First-principles data

## InScTe₃ (space group Cmc2₁, no. 36)
r2SCAN+rVV10 results
shear modulus: 14 GPa
Young's modulus: 36 GPa

## N₂Zr₃ (space group R3̄c, no. 167), (112̄6) surface plane
r2SCAN results
work function: 2.9 eV

## MgNb2Si2 (space group P4/mbm), (100) surface
r2SCAN results
surface energy: 1.9 J/m²

## NORe₃ (space group P3̄m1, no. 164)
Meep, on r2SCAN results
wire-grid extinction ratio at 365 nm: 48.8 dB
wire-grid transmittance at 365 nm: 59 %

## Te₄Tl₂Zn₃ (space group Ibam, no. 72)
r2SCAN+rVV10 results
formation energy: -0.4 eV per atom

## Y5RhAu9 (space group Cm)
PBEsol results
resistivity at 300 K: 25 μΩ cm

## AlLiS₄Si (space group C222₁, no. 20)
r2SCAN+rVV10 results
volume: 21 Å³ per atom

## Gd₉O₂₈TaTi₆ (space group P1, no. 1)
r2SCAN results
volume: 13 Å³ per atom

## orthorhombic Cu₃Ge
r2SCAN results
volume: 12 Å³ per atom

## Lu₃NaO₁₂Rb₄Ta₂ (space group P2₁, no. 4)
r2SCANh results
electronic permittivity: 3.13
lowest optical vibration at Γ: 20 cm⁻¹
highest vibration at Γ, with the longitudinal shift: 728 cm⁻¹

## Sc3BN (space group P-3m1)
r2SCAN results
density: 3.54 g/cm³
cohesive energy: 5.73 eV/atom
states at Fermi level: 0.46 per eV per atom

## GaGe2As (space group R3m)
r2SCAN with the gap of HSE06, with independent particles results
film's extinction coefficient k at 365 nm: 1.61
film's refractive index n at 365 nm: 3.91

## K₃Mg₂NaO₈Si₂ (space group C2, no. 5)
r2SCAN+rVV10 results
formation energy: -2.7 eV per atom

## BaLu2MnO5 (space group Pnma)
r2SCAN+U results
calculated band gap: 2.0 eV

## Ca2Ni3O8 (space group C2/m)
r2SCAN+U+rVV10 results
calculated least direct gap: 1.43 eV

## CuTiO3 (space group Imm2)
r2SCAN+U results
formation energy: -2.2 eV per atom

## Ba6V4SeS15 (space group R3c), temperature: 300
r2SCAN results
lattice thermal conductivity along c at 300 K by the Boltzmann equation in r2SCAN: 0.30 W/(m K)

## B₄Mn (space group P6₃/mmc, no. 194)
r2SCAN results
largest atomic moment: 0.93 μB
magnetisation: 0.26 T
size of the spin polarisation at Fermi level: 42 %
lead of parallel spins over the best other order: 28 meV per magnetic atom

## Ca₂CrO₆V (space group P2₁/c, no. 14)
r2SCANh results
formation energy: -2.9 eV per atom

## HfGeC6 (space group P63mc)
r2SCAN results
density: 3.65 g/cm³
energy above competing phases: 1087 meV/atom
cohesive energy: 6.18 eV/atom

## AlBO3 (space group C2/c)
r2SCAN results
electronic permittivity: 2.55
lowest optical vibration at Γ: 98 cm⁻¹
highest vibration at Γ, with the longitudinal shift: 1601 cm⁻¹

## BiS₃Sc (space group Pnma, no. 62)
HSE06 results
calculated band gap: 2.4 eV

## IrSbTh (space group P6₃mc, no. 186)
r2SCAN results
free path beyond which half of the heat is carried at 300 K by the Boltzmann equation in r2SCAN: 18.5 nm
share of the heat-carrying phonons' scattering that is by four-phonon collisions at 300 K by the Boltzmann equation in r2SCAN: 5.2 %

## GeMgN₂ (space group I4̄2d, no. 122)
evGW0 from r2SCAN results
least direct gap by evGW0: 4.61 eV
lab value: GeMgN2 (Pna21): band gap 4.28 eV (film, optical transmittance)

## Na₂O₄Se (space group Cmcm, no. 63)
a calculation of effective masses (r2SCAN on HSE06's structure, without spin-orbit coupling) results
distance from the electrons' edge to the other spin's: 0.00 eV
electrons' distance to the next band at their edge: 1.78 eV
holes' least distance to the next band, among the states near their edge: 0.18 eV
hole mass in the lightest direction: 2.73 mₑ
hole mass in the heaviest direction: 7.69 mₑ
distance from the holes' edge to the other spin's: 0.00 eV

## Al₄GeSSe₃ (space group P1, no. 1)
r2SCAN+rVV10 results
volume: 24 Å³ per atom

## Ca₂LiPd₃ (space group R3̄m, no. 166), (112̄3) surface plane
r2SCAN results
work function: 3.2 eV

## rutile O₂Sn (space group P4₂/mnm, no. 136), temperature: 300
r2SCAN results
lattice thermal conductivity along c at 300 K by the Boltzmann equation in r2SCAN: 59.84 W/(m K)
lab value: thermal conductivity 98 W/(m K) (along c, 300 K)

## Cd17Ge2Te17 (space group Pmm2), gap: HSE06, wavelength: 589, thickness: 500
r2SCAN+rVV10 with independent particles and HSE06's gap, at long wavelengths results
long-wave refractive index by independent particles: 2.82
long-wave birefringence by independent particles: 0.046

## B3ON2F (space group Pnma)
HSE06 results
calculated least direct gap: 6.35 eV

## AgAl₅Cd₇Ga₂₇N₃₂ (space group P3m1, no. 156)
r2SCAN results
volume: 12 Å³ per atom

## Ga₁₇InN₄₂Na₈ (space group Pm, no. 6)
r2SCAN, on the structure from r2SCAN, of the electrons alone, at long wavelengths results
refractive index in r2SCAN: 1.972
birefringence in r2SCAN: 0.181